First-principles data

* TaC2 (P6/mmm): DFT (r2SCAN) volume 9.1 Å³/atom
* Ba4SeO3 (Pm-3m): DFT-PBE bulk modulus 52 GPa
* alpha-cristobalite SiO2, P = 3 GPa: Vashishta (force field) volume 12.1 Å³/atom; vs observed: SiO2 (P41212) at ambient pressure: volume = 14.40 Å³/atom (338 K, diffraction)
* Ruddlesden-Popper Cs2CdCl4: rSCAN calculated band gap 3.77 eV; vs observed: Cs2CdCl4 (Ruddlesden-Popper n=1, I4/mmm): optical gap = 4.91 eV (nanostructure, 11 nm, diffuse reflectance UV-vis)
* zinc-blende CdTe (F-43m): PET-OMAD-S (machine-learned potential) bulk modulus 41 GPa; vs observed: bulk modulus = 42.9 GPa
* BeH2 (P42/mnm): DFT-PBEsol shear modulus (Hill average) 67.97 GPa, Young's modulus (Hill average) 161.5 GPa, elastic constant C11 132.2 GPa, elastic constant C12 59.04 GPa, elastic constant C13 39.73 GPa
* NaNSe3 (R-3c): revPBE (remark: doubtful: it relaxed to a cell whose proportions differ from the given one's by over 8%) volume 28.7 Å³/atom
* VWC (Pmn2_1): revPBE (remark: doubtful: it includes the strain energy of another functional's geometry) formation energy -0.35 eV/atom
* HfMoN2 (P-6m2): DFT (r2SCAN) (remark: doubtful) resistivity from phonons at 300 K (in the basal plane) 118.4 μΩ cm, resistivity from phonons at 300 K (along c) 165.7 μΩ cm, electron-phonon coupling constant λ 1.486, electrons' mean free path at 300 K 1.145 nm
* rock salt RbH (Fm-3m): GW (G0W0@PBE) calculated smallest direct gap 5.123 eV; vs observed: band gap = 4.91 eV (powder, optical transmission)
* Ta2Ag (P-3m1), on the lattice of Mo2Ag: DFT-PBEsol lowest optical phonon at the zone centre (negative if imaginary) 43.06 cm⁻¹
* Ca2PCl (R-3m): PET-OMat-S (machine-learned potential) shear modulus (Hill average) 19.90 GPa, Young's modulus (Hill average) 49.95 GPa, elastic constant C11 73.75 GPa, elastic constant C12 22.57 GPa, elastic constant C13 16.82 GPa, elastic constant C33 51.99 GPa
* L11 PtCu (R-3m), uniaxial strain ε = +1.5% along [0001]: DFT-PBEsol mean Fermi velocity 7.656 10⁵ m/s, Drude plasma energy (mean over directions) 7.138 eV, Drude plasma energy (in the basal plane) 7.919 eV, Drude plasma energy (along c) 5.236 eV, resistivity times mean free path, ρλ (mean over directions) 7.987 10⁻¹⁶ Ω m², resistivity times mean free path, ρλ (in the basal plane) 6.684 10⁻¹⁶ Ω m²
* TaTiC (P3m1): WC density of states within about 0.2 eV of the Fermi level 0.983 states/eV per atom, mean Fermi velocity 2.658 10⁵ m/s
* rock-salt NaF (Fm-3m): DFT-PBEsol volume 12.5 Å³/atom; vs observed: volume = 12.44 Å³/atom (303 K, diffraction)
* AlB2-type TiB2: DFT-PBEsol bulk modulus 265 GPa; vs observed: bulk modulus = 240 GPa (hexagonal, from single-crystal elastic constants)